Computed values

| Formula | Space group | Case | Theory | Remark | Result | experiment |
|---|---|---|---|---|---|---|
| Pb5S3Se2 | R-3m | -3% uniaxial strain along [0001] | SevenNet-l3i5 (machine-learned potential) | - | strain energy per atom 3.165 meV/atom; stress along the uniaxial loading direction (positive for tension) -1.162 GPa | - |
| Hf2S | P-3m1 | - | HSE06 | - | computed E_gap 0.00 eV | - |
| HfSiO4 | I41/amd | at 15 GPa | r2SCAN | - | a-axis length 6.425 angstrom; lattice parameter c 5.881 angstrom; theoretical density 7.402 g cm⁻³; nearest-neighbor distance averaged over all atoms 1.677 angstrom; minimum first-shell coordination distance d_min of O 1.602 angstrom; first-shell O bond distance (max.) 1.602 angstrom | HfSiO4 (hafnon, I41/amd) at ambient pressure: density 6.97 g/cm³ (calculated from X-ray cell, synthetic); HfSiO4 (zircon type (hafnon), I41/amd) at ambient pressure: a = 6.581 Å (synthetic) |
| C3CdLi2Ti6 | Cm | - | r2SCAN | doubtful | v_t (polycrystal) 2.902 km s⁻¹; Θ_D (elastic) 392.8 K | - |
| GaMgPd2 | Fm-3m | - | LDA | - | V/N 14.3 Å³ per atom | - |
| HgMgSe2 | I-42d | +2% [001] uniaxial strain | PBEsol | - | strain energy per atom 0.859 meV/atom; stress along the uniaxial loading direction (positive for tension) 0.518 GPa | - |
| Pt2RhTa3 | P4/mmm | - | PBEsol | doubtful | Drude plasma energy ħω_p along the c axis 5.330 eV | - |
| Ba2In2O5 | P4/mmm | - | r2SCAN | - | V/N 16.5 Å³ per atom | Ba2In2O5 (Ima2): volume 16.97 Å³/atom (diffraction) |
| LaWO4 | Cmmm | - | PBEsol+U | - | V/N 14.3 Å³ per atom | - |
| Ca6Ni2PdIn3 | Cmmm | - | PET-OMat-S (machine-learned potential) | doubtful: it relaxed to a cell whose proportions differ from the given one's by over 8% | v_t (polycrystal) 2.092 km s⁻¹; Θ_D (elastic) 238.5 K | - |
| AgRuZn2 | P4/mmm | using the RuCuZn2 cell parameters | MACE-MPA-0 (machine-learned potential) | - | lowest Γ-point phonon frequency excluding acoustic modes (imaginary reported as negative) 148.6 cm⁻¹ | - |
| Cd4GeO8Si | F-43m | using the Zn4SiGeO8 cell parameters | PBEsol | without LO-TO splitting | highest optical phonon frequency at Γ 1002 cm⁻¹ | - |